We ran LAK on monoclinic NiPdSi2 (space group P21, monoclinic) (+1.5% (100) biaxial strain) and found that its calculated E_gap is 0.00 eV. When cubic MoNb (space group Pm-3m, cubic) is calculated with GGA-PBEsol, the second-order elastic constant C13 is 147.3 GPa, the second-order elastic constant C33 is 405.7 GPa, the second-order elastic constant C44 is 67.51 GPa, the in-plane Drude plasma frequency is 8.535 eV, the intraband plasma frequency ωp (E ∥ c) is 8.521 eV and the basal-plane ρλ is 6.189 10⁻¹⁶ Ω m². When monoclinic CoNiSi2 (space group P21, monoclinic) (-1% strain applied along the [001] axis) is calculated with DFT-LDA, the volume per atom is 10.5 Å^3/atom. We ran GGA-PBEsol on rutile O2Ti (space group P42/mnm, tetragonal) (+2% strain along [100], no Poisson relaxation) and found that its strain energy Es is 3.152 meV/atom and its uniaxial stress (tension positive) is 5.382 GPa. We ran r2SCAN meta-GGA on trigonal Hg2Se3Te3Zn4 (space group P3m1, trigonal) and found that its bulk elastic modulus is 51 GPa. We ran GGA-PBE on Ni4NbGe3 (space group Pm) (remark: doubtful: it includes the strain energy of another functional's geometry) and found that its formation energy per atom is -0.21 eV atom⁻¹. We ran GGA-PBEsol on monoclinic Al2NbO8Ta (space group Cm, monoclinic) and found that its min. O–1NN distance is 1.778 angstrom and its d_max from O to its first coordination shell is 2.000 angstrom. When cubic BaHfNbO6Sr (space group F-43m, cubic) is calculated with GGA-PBEsol (remark: doubtful: it includes the strain energy of another functional's geometry), the formation energy per atom is -3.13 eV atom⁻¹. When tetragonal Cu2Se4TiZn (space group I-42m, tetragonal) is calculated with GGA-PBE (remark: without LO-TO splitting), the top zone-centre optical mode is 305 cm-1. We ran r2SCAN meta-GGA on monoclinic AgCu2Ge (space group Pm, monoclinic) and found that its formation energy per atom is 0.11 eV atom⁻¹. When trigonal Ga2InMn3Ni6 (space group P-3m1, trigonal) (+1.2% (0001) biaxial strain) is calculated with GGA-PBE, the calculated E_gap is 0.00 eV. When orthorhombic SSe2Sn4Te (space group Pmmm, orthorhombic) is calculated with DFT-LDA, the bulk elastic modulus is 58 GPa. We ran r2SCAN meta-GGA on monoclinic GeO8Si3 (space group C2, monoclinic) (+1.6% strain along [010], no Poisson relaxation) and found that its mean nearest-neighbour (NN) spacing is 1.626 angstrom, its min. O–1NN distance is 1.611 angstrom and its d_max from O to its first coordination shell is 1.739 angstrom. We ran SevenNet-l3i5 (machine-learned potential) on cubic O6PbSrTi2 (space group Fm-3m, cubic) and found that its volume per atom is 12.4 Å^3/atom. We ran PET-OMat-S (machine-learned potential) on orthorhombic LaSi6 (space group Cmcm, orthorhombic) (remark: without LO-TO splitting) and found that its top zone-centre optical mode is 419 cm-1. When monoclinic S4WZr (space group P2/m, monoclinic) is calculated with rev-vdW-DF2, the a-axis lattice constant is 5.818 angstrom, the b-axis length is 3.395 angstrom, the c-axis lattice parameter is 5.911 angstrom, the mass density is 5.735 g/cc, the mean nearest-neighbour (NN) spacing is 2.462 angstrom and the β (conventional cell) is 90.23 deg. When trigonal AsGa6N3P2 (space group P31m, trigonal) is calculated with GGA-PBE, the calculated E_gap is 0.00 eV. When alpha-Bi2Mg3 is calculated with GGA-PBEsol (remark: doubtful), the shear modulus (VRH average) is 16.19 GPa, the Young's modulus E in the Hill approximation is 42.78 GPa, the second-order elastic constant C11 is 64.11 GPa, the second-order elastic constant C12 is 35.54 GPa, the second-order elastic constant C13 is 22.53 GPa and the second-order elastic constant C33 is 70.33 GPa. Experiment gives it a shear modulus of 13.4 GPa (resonant ultrasound spectroscopy) and a Young's modulus of 36 GPa (by resonant ultrasound spectroscopy). We ran r2SCAN meta-GGA on hexagonal Ca2HSb (space group P-6m2, hexagonal) (under 6 GPa) and found that its effective mass of electrons is 1.07 mₑ. We ran GGA-PBEsol on bcc W and found that its volume per atom is 15.7 Å^3/atom. In experiments on it, the volume is 15.85 Å³/atom (diffraction). When a nanosheet of SSn (biaxial in-plane strain ε = +0.75%) is calculated with GGA-PBEsol, the ionisation energy is 4.52 eV. When trigonal AsBiGaIn (space group P3m1, trigonal) is calculated with SevenNet-l3i5 (machine-learned potential) (remark: without LO-TO splitting), the top zone-centre optical mode is 189 cm-1. We ran GGA-PBE on rhombohedral CdF6Pt (space group R-3, rhombohedral) and found that its calculated minimum direct band gap is 2.187 eV. We ran GGA-PBE on a sheet of WMoSe4 (+2.25% uniaxial strain along a shortest lattice vector) and found that its calculated E_gap is 1.38 eV. We ran HSE06 hybrid DFT on rhombohedral AsBrNaY (space group R3m, rhombohedral) (+1% (0001) biaxial strain) and found that its calculated minimum direct band gap is 2.959 eV. When tetragonal SeTeZn2 (space group P-4m2, tetragonal) (+1% (100) biaxial strain) is calculated with RPBE, the calculated minimum direct band gap is 0.810 eV. In experiments on unstrained ZnSe0.5Te0.5 (alloy, F-43m), the band gap is 2.12 eV. When Ti2ReMoS8 (space group P3m1) (+2.25% shear strain between [11-20] and [1-100]) is calculated with PBE+D3(BJ), the magnetic moment per atom is 0.03 Bohr magnetons per atom. When trigonal C6Ta5Zr (space group P-3m1, trigonal) is calculated with revTPSS, the volume per atom is 11.3 Å^3/atom. We ran SevenNet-l3i5 (machine-learned potential) on orthorhombic O6Si2Sn (space group C222, orthorhombic) (under 2 GPa) and found that its volume per atom is 16.1 Å^3/atom. When monoclinic Se6Sn2Ti (space group C2/m, monoclinic) is calculated with r²SCAN+rVV10, the volume per atom is 25.3 Å^3/atom. We ran GGA-PBEsol on rhombohedral GaIn3O6 (space group R-3, rhombohedral) (R-3 ordered phase, 12% dissimilar pairs) and found that its total energy with respect to the R3-ordered phase is 8.020 meV/atom. When rhombohedral Mg2O5Zn3 (space group R3m, rhombohedral) (-2% strain applied along the [0001] axis) is calculated with rigid-ion Morse (force field), the volume per atom is 11.7 Å^3/atom.